{"compound": "zinc-blende manganese monoselenide", "method": "HSE06 hybrid DFT", "calculated least direct gap [eV]": 3.30, "density [g/cm³]": 4.31, "energy above competing phases [meV/atom]": -278, "experiment": "MnSe (F-43m): band gap 3.4 eV (film); MnSe (Fm-3m): density 5.59 g/cm³"}
{"compound": "Hf2O3S", "space_group": "P2_1/c, monoclinic", "method": "r2SCAN meta-GGA", "formation energy [eV/atom]": -3.2}
{"compound": "SrCa2B12O21", "space_group": "Pm, monoclinic", "system": "neutral point defect Va_Ca, Ca-rich chemical potentials", "method": "r2SCAN meta-GGA", "formation energy [eV]": 11.2}
{"compound": "Cd2Zn3I8", "space_group": "P2_1/m, monoclinic", "method": "r2SCANh", "calculated least direct gap [eV]": 3.30, "density [g/cm³]": 4.70, "energy above competing phases [meV/atom]": 21}
{"compound": "hexagonal yttrium(III) oxide", "space_group": "P-3m1, trigonal", "method": "HSE06 hybrid DFT", "calculated band gap [eV]": 5.8, "experiment": "Y2O3 (Ia-3): band gap 5.6 eV (approximate)"}
{"compound": "Sc3ZrTiN5(110) surface", "space_group": "I4mm, tetragonal", "method": "DFT (PBEsol)", "work function [eV]": 2.5}
{"compound": "ordered In0.5Ga0.5Sb", "space_group": "Pna2_1, orthorhombic", "method": "HSE06 hybrid DFT", "calculated least direct gap [eV]": 0.49, "calculated band gap with spin-orbit coupling [eV]": 0.23, "density [g/cm³]": 5.59, "energy above competing phases [meV/atom]": 16, "experiment": "In0.5Ga0.5Sb (alloy, F-43m): band gap 0.34 eV, band gap 0.43 eV"}
{"compound": "Na3LiMo6Se8", "space_group": "P-1", "method": "r2SCAN meta-GGA", "bulk modulus [GPa]": 45}